1. WMo3C4 (Pmn21), (100) surface, 7.2 Å film: r²SCAN average distance from each atom to its closest neighbor 2.112 Å, vertical distance between the film's topmost and bottommost nuclei 5.636 Å, smallest interatomic separation 2.026 Å
2. TiCuAl6 (P4/mmm), W substituting for Ti, 1 in 4: AM05 DOS within ~0.4 eV of E_F 0.523 states/eV per atom
3. NaKC2 (Pnma): r²SCAN length of lattice vector a 7.356 Å, cell parameter along the b axis 5.471 Å, unit-cell parameter c 7.598 Å; vs experimental value: a = 7.397, b = 5.422, c = 7.737 Å (295 K, powder XRD, on the paper's own axes)
4. LaMgSi2 (I41/amd), neutral missing magnesium atom (VMg), relative to the pure elements, supercell of 32 atoms: PET-MAD-S 1.6 (machine-learned potential) ΔE_f 1.09 eV